tetragonal ZnInAl [P4/nmm] by DFT-PBEsol => density of states N(E) averaged over approximately EF ± 0.2 eV 0.369 states/eV per atom, isotropic shear modulus μ (Hill approximation) 20.08 GPa, E_VRH 54.37 GPa, c11 83.49 GPa, c12 48.13 GPa, c13 46.72 GPa
cubic SrLaIr4 [F-43m] by hybrid DFT (HSE06) => computed electronic band gap 0.0 eV
rhombohedral ZrGe3Si2N8 [R-3m] by RPA@r²SCAN => E_f -0.4 eV atom⁻¹
ZrSn2S3Se3 [R3] by HSE06+D3(BJ) => mean atomic volume 23 Å³/atom
monoclinic Ba2Ag5BiSe3S3 [Cm] by optB86b-vdW (remark: doubtful: it includes the strain energy of another functional's geometry) => excess enthalpy over a mechanical mixture of C2/m Ba2Ag5BiS6 and C2/m Ba2Ag5BiSe6 7.471 meV/atom
tetragonal Rh2ZnIn [P4/mmm] by DFT-PBEsol => wavenumber of the lowest-lying optical phonon at the Brillouin zone centre (negative if imaginary) 134.2 cm^-1
Ti3Ge [Cmcm] by DFT (r2SCAN) => E_f -0.5 eV atom⁻¹
tetragonal WMo2 [P4/mmm] by DFT-PBEsol => mean atomic volume 15 Å³/atom
hexagonal KAs4O6Br [P6/mmm], lattice fixed to that of KAs4O6Cl by DFT (r2SCAN) => mean nearest-neighbor separation 2.060 Å, average distance from the Br site to its 24 nearest neighbors 3.714 Å
rhombohedral YIrH6 [R-3m] by DFT-PBEsol => wavenumber of the lowest-lying optical phonon at the Brillouin zone centre (negative if imaginary) 63.16 cm^-1
orthorhombic ordered Sn0.2Si0.8C [Imm2] by DFT-PBEsol => longitudinal acoustic velocity (polycrystalline average) 9.807 km/s, polycrystalline transverse sound velocity 6.075 km/s, θD^el 889.1 K
SnGeSi2O8 [Cmm2] by hybrid DFT (HSE06) => polycrystalline transverse sound velocity 5.316 km/s, θD^el 840.5 K
2H-BaNiO3 [P63/mmc], -2% uniaxial strain along [0001] by DFT (r2SCAN) => mean atomic volume 13 Å³/atom; vs measured: unstrained BaNiO3 (P63/mmc): volume 13.20 Å³/atom (diffraction)
monoclinic Bi3Tl3Se2STe3 [Cm] by hybrid DFT (HSE06) => E_f -0.4 eV atom⁻¹
rhombohedral Pb3ZnSe2Te2 [R3m] by DFT (LDA) (remark: doubtful: the gap is so narrow that the bands may be crossed or inverted) => computed min. direct gap 0.546 eV
trigonal HfZrTi2S8 [P3m1], uniaxial [11-20] strain of -2% by rVV10 => mean atomic volume 21 Å³/atom
tetragonal Cd2BaP2 [I4/mmm] by DFT (LDA) => mean atomic volume 23 Å³/atom
Ti2In [Cmcm] by WC => density of states N(E) averaged over approximately EF ± 0.2 eV 1.060 states/eV per atom
monoclinic Lu2Ag2Se3S [Cm], pressure: 2 GPa by vdW-DF-cx => computed electronic band gap 1.6 eV
tetragonal Sc2NiZn [P4/mmm] by MS0 (remark: doubtful) => average band velocity magnitude at EF 4.747 10⁵ m/s
trigonal InGa5P3Sb3 [P3m1], lattice fixed to that of InAl5P3Sb3 by r²SCAN+rVV10 => computed electronic band gap 0.0 eV
WPtCu [P-6m2] by DFT-PBEsol => K0 282 GPa
hexagonal Be5Ti [P6/mmm] by rSCAN => mean atomic volume 9 Å³/atom
rhombohedral BaLa2Ni [R3m] by DFT-PBEsol => wavenumber of the lowest-lying optical phonon at the Brillouin zone centre (negative if imaginary) 28.92 cm^-1
cubic CsRbSiH6 [F-43m] by DFT (LDA) => static dielectric constant ε0 6
monoclinic Cu2CdSnSTe3 [Cm], pressure: 1 GPa by hybrid DFT (HSE06) => computed electronic band gap 0.8 eV
rhombohedral Sn2Cd2ZnTe5 [R3m] by MS-PBEl (remark: doubtful: it includes the strain energy of another functional's geometry) => E_f -0.2 eV atom⁻¹
zinc-blende mercury(II) telluride, (001) plane strained biaxially by +2.4% by WC => elastic strain energy 4.617 meV/atom, average in-plane stress (tensile positive) 0.882 GPa
hexagonal GaBr2I [P63/mmc], (11-20) plane strained biaxially by -1% by HISS => computed electronic band gap 2.1 eV
MgHg2ZnTe4 [P3m1] by PET-OMat-S (machine-learned potential) => mean atomic volume 34 Å³/atom
monoclinic Zr3NbSi4 [Pm] by r²SCAN+SOC => mean atomic volume 17 Å³/atom
tetragonal Ti4Al [I4/m], lattice fixed to that of Zr4Al by optB88-vdW => magnetization M 0.2 μ_B/atom